DFT-PBEsol gives Cr3Sr2As2O2 [I-4m2] (remark: without LO-TO splitting) a highest phonon wavenumber at q = 0 (without LO–TO splitting) of 501 cm⁻¹.

hybrid DFT (HSE06) predicts that hexacelsian (Al2BaSi2O8) [P-3] (remark: without LO-TO splitting) has a highest phonon wavenumber at q = 0 (without LO–TO splitting) of 1184 cm⁻¹.

DFT-PBEsol predicts that ZnTe [R3m] (remark: without LO-TO splitting) has a highest phonon wavenumber at q = 0 (without LO–TO splitting) of 189 cm⁻¹. As measured, ZnTe (zinc blende, F-43m) has a highest zone-centre phonon of 177 cm⁻¹ (single crystal, 300 K, off-resonance Raman).

SG4 predicts that K3H2F [Immm] (at 4.5 GPa) (remark: without LO-TO splitting) has a highest phonon wavenumber at q = 0 (without LO–TO splitting) of 816 cm⁻¹.

PET-MAD-S 1.6 (machine-learned potential) gives ordered In0.5Al0.5As0.5Sb0.5 [P2221] (remark: without LO-TO splitting) a highest phonon wavenumber at q = 0 (without LO–TO splitting) of 330 cm⁻¹.

MACE-MPA-0 (machine-learned potential) predicts that Ti6Nb4CoPd [I4/mmm] (+1.5% biaxial strain in the (110) plane) (remark: without LO-TO splitting) has a highest phonon wavenumber at q = 0 (without LO–TO splitting) of 238 cm⁻¹.

DFT (r2SCAN) gives SrCaMgAsBi [Cmc21] (remark: without LO-TO splitting) a highest phonon wavenumber at q = 0 (without LO–TO splitting) of 264 cm⁻¹.

DFT-PBEsol gives tetragonal CdAg2I4 [I-42m] ((100) in-plane biaxial strain of +2.4%, no out-of-plane cell relaxation) (remark: without LO-TO splitting) a highest phonon wavenumber at q = 0 (without LO–TO splitting) of 139 cm⁻¹.